compound, space group, case, theory, V/N [Å3/atom], experimental value
MgY2Cu, "P4mm, No. 99", -, N12, 23.7, -
ScNb5, "Cmmm, No. 65", -, r²SCAN, 18.7, -
AlB2-type scandium diboride, "P6/mmm, No. 191", -, r²SCAN, 10.1, volume 10.08 Å³/atom (diffraction)
half-Heusler TaFeSb, "F-43m, No. 216", (111) in-plane biaxial strain of +0.8%, MS1, 17.2, -
cadmium(II) selenide, "R3m, No. 160", -, GGA-PBEsol, 28.1, CdSe (P63mc): volume 28.05 Å³/atom (diffraction)
Zn3CoN, "P4/mmm, No. 123", -2% [001] uniaxial strain, SCAN+rVV10, 12.2, -
Y2In2GaN5, "R-3m, No. 166", -, GGA-PBEsol, 12.6, -
potassium aluminium molybdate, "P-3m1, No. 164", -, GGA-PBEsol, 15.8, -
YRhAuCu, "Pmmm, No. 47", -, rev-vdW-DF2, 16.9, -
Li2SiS3, "Cmc21, No. 36", under 4 GPa pressure, r²SCAN+D3(BJ), 17.6, -
CsNa2Bi, Pmmn, -, optB88-vdW, 40.1, -
TaNb3Mo4, "Pmm2, No. 25", -, vdW-DF2, 18.2, -
SrZrN2, "R-3m, No. 166", -, GGA-PBEsol, 14.2, -
MgCdGa4O8, F-43m, -, PET-MAD-S 1.6 (machine-learned potential), 10.9, -
WTi4, "C2/m, No. 12", -, HSE, 16.8, -
Mo4S3SeTe4, "P3m1, No. 156", -, BEEF-vdW, 22.8, -
AlBAs2, P-4m2, +1.5% biaxial strain in the (001) plane, r²SCAN+D3(BJ), 18.2, -
GeSi7, "P-4m2, No. 115", (001) in-plane biaxial strain of +3%, PET-OMat-S (machine-learned potential), 21.5, -
TiNb3Cu2Al6, "R3m, No. 160", -, PET-OMat-S (machine-learned potential), 15.3, -
Hg3CdSe4, "R3m, No. 160", -, GGA-PBEsol, 28.7, -
In3BiTe4, "I4/mmm, No. 139", -, r²SCAN, 31.7, -
PbCuAgGeS3Se, "P1, No. 1", -, r²SCAN, 22.9, -
Ag2HgSnS2Se2, Fmm2, +1.2% biaxial strain in the (001) plane, rVV10, 27.7, -
PdIrGeSi, "P4mm, No. 99", -, PET-OMat-S (machine-learned potential), 15.1, -
Zr2AgGa, "P4/mmm, No. 123", -, r²SCAN, 19.1, -
BaO2, Cmcm, -, SevenNet-l3i5 (machine-learned potential), 21.8, BaO2 (I4/mmm): volume 16.33 Å³/atom (diffraction)
TaRuRhCu, "Pmmm, No. 47", -, HSE, 14.0, -
K2CdSiTe4, "I-42m, No. 121", -, PET-OMAD-S (machine-learned potential), 31.8, -
Co2NiAl3, "C2/m, No. 12", (001) in-plane biaxial strain of -4.5%, r²SCAN+rVV10, 11.2, -
MgZnO2, "P4/mmm, No. 123", under 15 GPa pressure, GGA-PBEsol, 8.9, -
PbZnS2, "Pmn21, No. 31", under 1 GPa pressure, LC-ωPBE, 25.5, -
chalcopyrite silver aluminium diselenide, "I-42d, No. 122", -1% [001] uniaxial strain, GGA-PBEsol, 24.0, unstrained AgAlSe2 (I-42d): volume 23.83 Å³/atom (diffraction)